Computed values

| crystal | symmetry | case | lab value | functional | remark | result |
|---|---|---|---|---|---|---|
| rutile WO2 | P42/mnm | - | WO2 (P21/c): volume 11.09 Å³/atom (diffraction) | PET-MAD-S 1.6 (machine-learned potential) | - | atomic volume 11.0 Å3/atom |
| marcasite FeS2 | - | (001) biaxial strain, ε = -1% | - | GW (G₀W₀@PBEsol) | doubtful: the step to a band edge, which was taken from another method's bands, may not hold here | calculated lowest direct bandgap 1.152 eV |
| Al3Ga3P5As | P3m1 | (0001) biaxial strain, ε = +0.5% | - | GFN1-xTB (tight binding) | - | strain energy 0.492 meV per atom; average in-plane stress (tensile positive) 0.715 GPa |
| alpha-Li3N | - | (0001) biaxial strain, ε = +1% | - | DFT-PBEsol | without LO-TO splitting | top zone-centre optical mode 686 cm-1 |
| Co7Ru | Im-3m | - | - | DFT (LDA) | - | atomic volume 10.7 Å3/atom |
| VTaTi2S8 | Cmm2 | - | - | DFT-PBEsol | - | atomic volume 18.7 Å3/atom |
| ordered Cd3P0.5As1.5 | R-3m | - | - | PET-OMAD-S (machine-learned potential) | - | formation enthalpy 0.13 eV/atom |
| Ti2TaSi6 | C222 | cell parameters taken from TaTi2Al6 | - | DFT-PBEsol | - | density of states within about 0.2 eV of the Fermi energy 0.364 states/eV per atom |
| Ga4C | R-3m | +1% biaxial strain in the (0001) plane | - | DFT-r2SCAN | - | atomic volume 18.9 Å3/atom |
| ordered NbAs0.5P0.5 | Cm | - | - | DFT-r2SCAN | - | distance from niobium to the closest atom in its first coordination shell 2.528 Å; distance from niobium to the furthest atom in its first coordination sphere 2.635 Å |
| C | Fd-3m | - | smallest direct gap 7.3 eV (diamond, 298 K) | r²SCAN+D3(BJ) | - | calculated lowest direct bandgap 5.861 eV |
| ordered GeS0.5Se0.25Te0.25 | Pm | (001) biaxial strain, ε = -1% | - | rev-vdW-DF2 | - | a-axis lattice constant 4.244 Å; b-axis lattice constant 3.872 Å; unit-cell edge length c 11.39 Å; density 5.048 g cm⁻³; nearest-neighbor distance averaged over all atoms 2.536 Å; distance from tellurium to the closest atom in its first coordination shell 2.778 Å |
| ordered Ba0.5Ca0.5NbO3 | P4/mmm | (001) biaxial strain, ε = -3% | - | DFT-PBEsol | - | a-axis lattice constant 3.906 Å; unit-cell edge length c 8.196 Å; density 6.097 g cm⁻³; nearest-neighbor distance averaged over all atoms 2.134 Å; distance from calcium to the closest atom in its first coordination shell 2.762 Å; distance from calcium to the furthest atom in its first coordination sphere 2.772 Å |
| Ni6PdMn | P4/mmm | - | - | DFT-PBE | - | magnetization M 0.90 μB per atom |
| Bi2Te2Se | R3m | uniaxially strained by +1.6% along [1-100] | - | GLLB-SC | - | hole eff. mass (directional harmonic avg.) 0.119 m₀ |
| CuAu-I ordered In0.5Ga0.5As | P-4m2 | (001) biaxial strain, ε = +1.5% | - | DFT-PBE | - | atomic volume 27.0 Å3/atom |